Computed values

PBEsol+SOC gives Cu2 Pt1 Rh1 [Fm-3m] a net magnetic moment of 0.1 μB per atom.
DFT-LDA predicts that O4 Pt1 Sn1 [P2/m] has a mean electron effective mass of 1.80 electron masses.
rVV10 predicts that C3BrN [P21/m] (remark: without LO-TO splitting) has a highest zone-center phonon frequency of 2229 cm⁻¹.
DFT (r2SCAN) predicts that La3YPSbBi2 [Pm] has a formation energy of -1.4 eV per atom.
OFR2 predicts that RuAuZnSn [F-43m] has a formation energy of 0.1 eV per atom.
DFT-LDA gives Ba1 O4 Sr1 [Cmmm] (-0.5% equibiaxial strain in (100)) a static dielectric constant of 19.
DFT (r2SCAN) predicts that Ca1 Cs2 Se4 Th1 [P2/m] has a hole mass (harmonic mean over directions) of 0.956 m_e and a highest zone-centre vibration of the computed cell of 198.4 cm⁻¹.
DFT-LDA gives Ir2 O8 Ti1 V1 [Immm] a net magnetic moment of 0.0 μB per atom.
DFT (r2SCAN) predicts that B2 C2 Mg1 [I4/mcm] has a mean electron effective mass of 0.30 electron masses.
DFT (r2SCAN) predicts that Li1 Na1 S2 [P-6m2] (remark: doubtful) has a formation energy of -1.0 eV per atom.
revPBE0 predicts that Ba4 Br1 I4 P1 [C2/m] (+0.8% equibiaxial strain in (100)) has a theoretical smallest direct gap of 3.232 eV.
PBEsol+SOC gives FrCsPb2F6 [Fm-3m] (remark: doubtful: it includes the strain energy of another functional's geometry) an energy of mixing from FrPbF3 and CsPbF3 in the Pm-3m structure of 0.116 meV/atom.
hybrid DFT (HSE06) predicts that Al1 Ba2 Bi1 O6 [Fm-3m] (remark: doubtful) has a hole mass (harmonic mean over directions) of 0.971 m_e.
DFT (r2SCAN) gives Ba1 F1 Ge1 [R-3m] a formation energy of -2.4 eV per atom.
rigid-ion Morse (force field) gives Zn2SiO4-III [Pnma] (+4.5% shear strain between [001] and [010]) an energy relative to the unstrained cell of 2.894 meV/atom and a shear stress of 1.679 GPa.
TASK predicts that Cd3PBr2Cl [Pm] has a mean electron effective mass of 0.30 electron masses.
DFT (r2SCAN) gives Li2 Mg1 Se4 Si1 [Pmn21] a density of 3.358 g/cm³, a mean distance to the nearest neighbour of 2.370 Å, a lattice constant a of 7.968 Å, a lattice constant b of 7.172 Å, a lattice constant c of 6.614 Å and a mean distance from the Li site to its 4 nearest neighbours of 2.543 Å.
AM05 predicts that Mo1 Si2 Ti3 [Cmmm] (remark: doubtful: it includes the strain energy of another functional's geometry) has a formation energy of -0.6 eV per atom.
DFT (PBEsol) gives Ag2 Ge1 Hg1 S2 Te2 [Fmm2] a volume of 27 Å³ per atom.
DFT (r2SCAN) predicts that TaSn [P213] (remark: without LO-TO splitting) has a highest zone-center phonon frequency of 230 cm⁻¹.
GW (G₀W₀@r2SCAN) gives HfO2 [Pca21] (-4.5% uniaxial strain along [001], other dimensions held) a theoretical smallest direct gap of 6.332 eV. When unstrained HfO2 (monoclinic, P21/c) is measured, the smallest direct gap is 5.61 eV (powder, 300 K, diffuse reflectance).
DFT (PBEsol) predicts that LuAgSe2 [P2/m] has a formation energy of -1.1 eV per atom.
DFT (PBEsol) predicts that BaLa2Ag3 [P4/mmm] has a density of states within about 0.2 eV of the Fermi level of 0.941 states/eV per atom, a shear modulus (Hill average) of 16.66 GPa, a Young's modulus (Hill average) of 44.51 GPa, an elastic constant C11 of 58.67 GPa, an elastic constant C12 of 37.27 GPa and an elastic constant C13 of 37.31 GPa.
optB88-vdW predicts that NiAgGaAl [F-43m] (on the lattice of NiCuGaAl) has a density of states within about 0.2 eV of the Fermi level of 0.225 states/eV per atom, a mean Fermi velocity of 11.01 10⁵ m/s and a largest spin moment on one atom of 0.000 μB.